Simulation summary

hybrid DFT (HSE06) run on ZrNiCuAl (space group F-43m) finished: theoretical E_g = 0.00 eV
hybrid DFT (HSE06) run on In4GaN5 (space group Imm2), (100) surface, 6.9 Å film finished: theoretical E_g = 1.49 eV [experimental value: Ga0.2In0.8N (alloy, P63mc): band gap 0.98 eV (film, 10 K, photoluminescence)]
N12 run on tetragonal AgCuIn₂Te₄ (space group I4̄2m) finished: theoretical E_g = 0.00 eV
DFT (r2SCAN) run on Ta₄WRu, (110) film, about 9 Å thick, with Fe for the outermost Ru finished: theoretical E_g = 0.00 eV
SCAN+rVV10 run on Cd4FeOTe2Se2 (space group C2) (remark: doubtful: the run may have ended in a false, metastable or unconverged electronic or spin state) finished: theoretical E_g = 0.00 eV
hybrid DFT (HSE06) run on tetragonal Pt₈In (space group I4/mmm) finished: theoretical E_g = 0.00 eV
DFT-PBEsol run on GeSiCSn (space group C2) (remark: doubtful: it relaxed to a cell whose proportions differ from the given one's by over 8%) finished: theoretical E_g = 0.35 eV
HSE06+D3 run on HgTeSe2 (space group C2/m) finished: theoretical E_g = 1.02 eV
hybrid DFT (HSE06) run on Ir (space group P63/mmc) finished: theoretical E_g = 0.00 eV [experimental value: Ir (Fm-3m): band gap 0 eV (a metal, no gap)]
HSE06@PBE run on AlTe, sheet finished: theoretical E_g = 2.53 eV
DFT-PBEsol run on orthorhombic FeRu₃CoNi₂ (space group Amm2) (remark: doubtful) finished: theoretical E_g = 0.00 eV
hybrid DFT (HSE06) run on rhombohedral Li₄CaSb₂ (space group R3̄m), (112̄0) face, 9.3 Å film finished: theoretical E_g = 1.60 eV
HISS run on rhombohedral Zr₈Ga₄BC₃ (space group R3̄m) finished: theoretical E_g = 0.00 eV
DFT-PBEsol run on tetragonal WRhPtNi (space group I4̄m2) finished: theoretical E_g = 0.00 eV
hybrid DFT (HSE06) run on Y6Al2C, (111) film, about 11 Å thick (on the ordered crystal's own axes), with In for the outermost Al finished: theoretical E_g = 0.00 eV
hybrid DFT (HSE06) run on monoclinic PdAu₄In (space group C2/m), (100) face, 17.4 Å film finished: theoretical E_g = 0.00 eV
DFT (r2SCAN) run on trigonal SrYZn₂Ga₂ (space group P3̄m1), (112̄0) face, 6.7 Å film finished: theoretical E_g = 0.00 eV
hybrid DFT (HSE06) run on HfNbPd, (100) film, about 8 Å thick (on the ordered crystal's own axes), with Pt for the outermost Pd finished: theoretical E_g = 0.00 eV
rMS-RPBEl run on orthorhombic In₃Se₂S₂ (space group Imma) finished: theoretical E_g = 0.00 eV
hybrid DFT (HSE06) run on rhombohedral RhPtCu₂ (space group R3m), (112̄0) face, 5.3 Å film finished: theoretical E_g = 0.00 eV
hybrid DFT (HSE06) run on orthorhombic V₅Ge (space group Cmmm), (100) face, 4.1 Å film finished: theoretical E_g = 0.00 eV
hybrid DFT (HSE06) run on trigonal CaMg₂PBi (space group P3m1), (112̄0) face, 8.9 Å film finished: theoretical E_g = 1.39 eV
hybrid DFT (HSE06) run on hexagonal Y₃NiAl₃Ge₂ (space group P6̄2m), (101̄0) face, 6.0 Å film finished: theoretical E_g = 0.00 eV
HSE06+D3 run on monoclinic Sn₂S₃Se (space group C2/m) finished: theoretical E_g = 1.83 eV